How well do first-principles methods describe rutile MoO2 (P42/mnm)?

Lattice constant a: calculated: DFT-r2SCAN 4.635 Å; DFT-PBEsol 4.619 Å; DFT-PBE 4.67 Å; DFT (LDA) 4.851 Å; r2SCAN+D3(BJ) 4.627 Å | measured: 4.847 Å (diffraction)
Volume: calculated: DFT (LDA) 10.46 Å³/atom; SCAN+rVV10 11.37 Å³/atom; TPSS 11.11 Å³/atom; r2SCAN+D3(BJ) 11.38 Å³/atom; MACE-MPA-0 (machine-learned potential) 12.2 Å³/atom; PET-OMAD-S (machine-learned potential) 10.8 Å³/atom; LDA+U 11.36 Å³/atom; DFT-HSE06 11.28 Å³/atom; PBEsol+U 10.96 Å³/atom; DFT-PBE 11.61 Å³/atom; SevenNet-l3i5 (machine-learned potential) 12.18 Å³/atom; PET-MAD-S 1.6 (machine-learned potential) 10.94 Å³/atom; DFT-r2SCAN 11.41 Å³/atom; DFT-PBEsol 11.23 Å³/atom | measured: 11.02 Å³/atom (diffraction)
Formation energy: calculated: WC -2.054 eV/atom; DFT-PBE -1.779 eV/atom; r2SCAN+D3(BJ) -2.067 eV/atom; DFT (LDA) -2.345 eV/atom; DFT-HSE06 -1.855 eV/atom; r2SCAN+U+rVV10 -2.068 eV/atom; DFT-PBEsol -1.838 eV/atom; DFT-r2SCAN -2.042 eV/atom; rev-vdW-DF2 -1.942 eV/atom; TPSS -1.858 eV/atom; r2SCAN+U -2.052 eV/atom | measured: -130 kcal/mol, or -1.879 eV/atom (formation enthalpy, tetragonal, TiO2 type, 298 K)